How well do first-principles methods describe Cu (Fm-3m)?

Debye temperature. Calculations give 340.4 K with revPBE, 369 K with OFR2, 349.9 K with DFT-PBE, 357.6 K with PBE+rVV10L, 348 K with rev-vdW-DF2, 389.1 K with DFT (LDA), 368 K with SCAN, 336.7 K with optB88-vdW, 378.3 K with AM05, 397.1 K with vdW-DF-cx, 378.3 K with r2SCAN+rVV10, 370.3 K with DFT (r2SCAN), 374.2 K with DFT-PBEsol and 282 K with vdW-DF2. Measurements give 315 K (fcc, mean value).

Volume. Calculations give 11.98 Å³/atom with DFT-PBE, 11.47 Å³/atom with DFT (r2SCAN), 11.28 Å³/atom with r2SCAN+D4, 11.71 Å³/atom with rev-vdW-DF2, 11.34 Å³/atom with PBE+D3, 11.83 Å³/atom with CHGNet 0.3.0 (machine-learned potential), 11.48 Å³/atom with PBEsol, at 300 K with vibrations, on the crystal relaxed again in that, 12.29 Å³/atom with revPBE, 11.34 Å³/atom with DFT-PBEsol, 12.55 Å³/atom with B3LYP, 11.16 Å³/atom with MS0, 12.41 Å³/atom with RPBE, 10.89 Å³/atom with DFT (LDA) and 11.96 Å³/atom with PBE0. Measurements give 11.81 Å³/atom (diffraction), 11.81 Å³/atom (diffraction) and 11.49 Å³/atom (180 K, diffraction).

C44. Calculations give 92.13 GPa with DFT-PBEsol, 97.1 GPa with r2SCAN+rVV10, 78.29 GPa with DFT-PBE, 83.77 GPa with PET-OMAD-S (machine-learned potential), 100.3 GPa with DFT (LDA), 78.57 GPa with MACE-MPA-0 (machine-learned potential), 106.6 GPa with revTPSS, 91.5 GPa with DFT (r2SCAN), 86.42 GPa with PBE+SOC, 114 GPa with revPBE+D3, 92.5 GPa with OFR2, 25.39 GPa with GFN1-xTB (tight binding), 83.07 GPa with optB86b-vdW and 73.5 GPa with revPBE. Experiment gives 75.4 GPa (at room temperature, by averaging published measurements, on single crystals).

Electron-phonon coupling. Calculations give 0.118 with DFT-PBEsol, 0.125 with DFT (r2SCAN) and 0.13 with linear response in r2SCAN. Measurements give 0.08 (femtosecond pump-probe reflectivity).

Bulk modulus. Calculations give 164 GPa with OFR2, 158 GPa with PBEsol, Reuss's bound at 300 K, on the crystal relaxed again in that, 165.8 GPa with DFT-PBEsol, 145.9 GPa with PBE+rVV10L, 170.9 GPa with CHGNet 0.3.0 (machine-learned potential), 131.9 GPa with PET-MAD-S 1.6 (machine-learned potential), 128 GPa with hybrid DFT (HSE06), 172 GPa with r2SCAN+rVV10, 139.5 GPa with DFT-PBE, 190.7 GPa with DFT (LDA), 163 GPa with DFT (r2SCAN), 160.9 GPa with TPSS, 172.4 GPa with AM05 and 102 GPa with vdW-DF2. Measurements give 140 GPa (fcc), 133 GPa (298 K) and 137 GPa (fcc).